Calculated properties

We ran r2SCAN+D3(BJ) on a Re_Zn center in wurtzite zinc(II) selenide (1 in 24) and found that its substitution energy is 5.25 eV.
We ran HISS on the (100) surface plane of Cu2SiSe3 in Cmc21, #36 (5.7 Å film) and found that its EA is 3.51 eV.
When a neutral Sc interstitial in ScPt2Zn in P63/mmc (32-atom cell) is calculated with HSE06 hybrid DFT, the D(E) averaged from about 0.4 eV below to about 0.4 eV above E_F is 0.312 states/eV per atom.
When a nanosheet of GaBNP in C2/m, #12 (3 layers) is calculated with rVV10, the cleavage energy is 0.51 J/m^2.
When a V_Se (q = 0) center in CdZn2SeTe2 in C222, #21 (24-atom cell) is calculated with r2SCAN meta-GGA, the mean radial shift ⟨Δr⟩ of the defect's first neighbours (negative if inward) is -0.035 Å and the largest displacement magnitude among host-lattice atoms is 0.419 Å.
When a Sn_Ti center (site 3 of 3) in Ti2Se3 in R-3, #148 (6.25% Sn) is calculated with GGA-PBEsol, the D(E) averaged from about 0.4 eV below to about 0.4 eV above E_F is 0.630 states/eV per atom.
When Pb2GeBr6 in P-31m, #162 is calculated with GLLB-SC, the conduction-band effective mass is 0.45 m0.
We ran GGA-PBEsol on a V_Cu (q = 0) center in Mg4PtCu in I422, #97 (48-atom cell, from the pure elements) (remark: doubtful) and found that its energy of formation is 0.75 eV.
We ran DFT-LDA on a (010) film of TaPt2Si3 (about 9 Å thick (on the ordered crystal's own axes), with V for the outermost Ta) and found that its electron work function is 4.20 eV.
We ran r2SCAN meta-GGA on a (11-20) thin film of Ni3GeSi (about 8 Å thick (on the ordered crystal's own axes)) and found that its electron work function is 4.93 eV.
When HfZr2Fe in Cmc21, #36 is calculated with GGA-PBEsol, the theoretical electronic band gap is 0.00 eV.
We ran r2SCAN meta-GGA on the (010) surface of K2AuAgO4 in Amm2 (10.7 Å film) and found that its VBM depth below vacuum is 4.12 eV.
When a Se_P center in MoPAs in C2/m, #12 (1 in 12) is calculated with GGA-PBEsol, the substitution energy is 0.89 eV.
We ran GGA-PBEsol on an Au_Cu center (site 5 of 5) in PtCu5 in Cm, #8 (1 in 30) and found that its substitution energy is 0.21 eV.
When a Ge_Zn center in anti-bixbyite zinc nitride (1 in 24) is calculated with HSE06 hybrid DFT, the theoretical widest band gap in the vicinity of the Fermi level is 0.539 eV and the theoretical HOMO-LUMO gap is 0.000 eV. As measured, Zn3N2 (Ia-3) has a band gap of 0.99 eV (film, optical gaps extrapolated to remove the Moss-Burstein shift).
When GaAl3As3Sb in P3m1 is calculated with HISS, the theoretical electronic band gap is 1.17 eV.
We ran GGA-PBEsol on a S_Se center in Hf4AlC2Se in P-6m2, #187 (1 in 4) and found that its substitution energy is -0.75 eV.
We ran GGA-PBEsol on Hf3ZrPd4Ge4 in Pm, #6 and found that its ΔH_f is -0.92 eV/atom.
We ran r2SCAN meta-GGA on the (001) surface of AuSn3Sb in P21/c (11.9 Å film) (remark: doubtful) and found that its D(E) averaged from about 0.2 eV below to about 0.2 eV above E_F is 0.478 states/eV per atom.
We ran v2-sregTM on In5CN4 in I4/m and found that its D(E) averaged from about 0.4 eV below to about 0.4 eV above E_F is 0.398 states/eV per atom.
When InYZn in P-62m is calculated with r2SCAN meta-GGA, the D(E) averaged from about 0.4 eV below to about 0.4 eV above E_F is 0.388 states/eV per atom.
When the (11-20) surface of PdNiAuIn2 in P3m1 (6.6 Å film) is calculated with r2SCAN meta-GGA, the mean nearest-neighbour (NN) spacing is 2.610 Å, the film thickness measured between the outermost atomic centers is 4.877 Å and the minimum nearest-neighbour distance is 2.513 Å.
We ran r2SCAN meta-GGA on a V_Mg (q = 0) center in MgZn3Se4 in P-43m, #215 (32-atom cell, from the pure elements) and found that its energy of formation is 5.08 eV.
When a V_Te (q = 0) center (next to 2 Mo and 1 W) in WMo3S4Te4 in Pmm2, #25 (24-atom cell, from the pure elements) is calculated with rVV10, the energy of formation is 2.50 eV.
When Ag2ZnSiO4 in I-4, #82 is calculated with MACE-MPA-0+D3(BJ) (machine-learned potential) (remark: without LO-TO splitting), the highest optical phonon frequency at Γ is 843 cm^-1.
When BaPdAg2Ga4 in R-3m, #166 is calculated with MACE-MPA-0 (machine-learned potential), the ΔH_f is -0.32 eV/atom.
When a V_In (q = 0) center in ErAu2In in Fm-3m, #225 (32-atom cell, from the pure elements) is calculated with r2SCAN meta-GGA (remark: doubtful: it includes the strain energy of another functional's geometry), the energy of formation is 1.64 eV.
We ran HSE06 hybrid DFT on Ba5SrPd4Cd4 in C2/m, #12 and found that its theoretical electronic band gap is 0.00 eV.
We ran GGA-PBEsol on a Ti_Zr center (8-fold site) in Zr5Pb3Te in P63/mcm, #193 (1 in 20) and found that its substitution energy is 0.67 eV.
We ran rVV10 on a nanosheet of CrGaSe3 in Cmc21, #36 (2 layers) and found that its EA is 4.97 eV.
We ran r2SCAN meta-GGA on a Co_Mn center (3-fold site) in Mn23C6 in Fm-3m, #225 (1 in 23) (remark: doubtful) and found that its D(E) averaged from about 0.4 eV below to about 0.4 eV above E_F is 0.702 states/eV per atom, its near-E_F spin polarization is 0.99 %, its total spin magnetic moment of the cell is 23.84 μB and its maximum atom-resolved spin moment is 3.623 μB.
We ran GAM on the (100) surface plane of Fe2Pd8Al in C2/m, #12 (6.6 Å film) and found that its D(E) averaged from about 0.2 eV below to about 0.2 eV above E_F is 0.697 states/eV per atom, its near-E_F spin polarization is -48.94 % and its maximum atom-resolved spin moment is 3.441 μB.